DFT results

* LaRu₂FeO₆ (lanthanum ruthenium iron oxide) in R3, +1.2% (0001) biaxial strain: HSE06 maximum local spin moment 4.092 Bohr magnetons
* LiFeSn2O6 in R3, spins up-up-down: HSE06 maximum local spin moment 4.193 Bohr magnetons, total energy with respect to the ferromagnetically initialised state 0.514 meV per Fe atom
* Sr₂VNbO₆ (strontium vanadium niobium oxide) in C2/m, opposite spins on successive (010) layers: PBEsol (remark: doubtful) maximum local spin moment 0.820 Bohr magnetons
* Ba2DySbO6 in Fm-3m: LDA maximum local spin moment 4.869 Bohr magnetons
* AgMnInTe₃ (silver manganese indium telluride) in Cm, moments aligned in the same direction: PBEsol maximum local spin moment 4.131 Bohr magnetons
* KMnVF₆ (potassium manganese vanadium fluoride) in P312, -3% (0001) biaxial strain: HSE06 maximum local spin moment 4.641 Bohr magnetons, strain energy Es 9.335 meV per atom, mean biaxial stress (tension positive) -2.869 GPa
* MnPtSe₃S in Pm, moments aligned in the same direction: optB86b-vdW maximum local spin moment 2.803 Bohr magnetons
* CdCr₂VO₆ (cadmium chromium vanadium oxide) in R3, uniaxial [112̄0] strain of +2%: HSEsol maximum local spin moment 2.613 Bohr magnetons
* NiWO4 in P2/c: HSE06 maximum local spin moment 1.730 Bohr magnetons, median optical transition energy E_med 8.042 eV; vs measured: ordered moment 2.25 μB (single crystal, for Ni, single-crystal neutron diffraction)
* KErO₂ (potassium erbium oxide) in R3̄m, uniaxial [0001] strain of +1.6%: HSE06 maximum local spin moment 2.956 Bohr magnetons
* Mg₆RuS₆O₂ in I4/mmm: r²SCAN (remark: doubtful: differences from other cells or methods may come from unequal k-meshes, smearings or other settings) maximum local spin moment 1.300 Bohr magnetons
* CsK₂MnSe₄ (cesium potassium manganese selenide) in I4̄2m: RS-DDH maximum local spin moment 3.040 Bohr magnetons
* Na₂LiFeH₆ (sodium lithium iron hydride) in P3̄m1, moments aligned in the same direction: HSE06 maximum local spin moment 1.124 Bohr magnetons
* Sr₂VGeO₆ in Fm3̄m: HSE06 maximum local spin moment 1.109 Bohr magnetons
* silver chromium thiophosphate in P2/c, uniaxial [001] strain of -2.4%: HSE06 (remark: not the ground state) maximum local spin moment 2.867 Bohr magnetons
* NdAgSeTe in R-3m: PBEsol+SOC maximum local spin moment 2.917 Bohr magnetons, maximum magnitude of the site-projected orbital moment 2.060 Bohr magnetons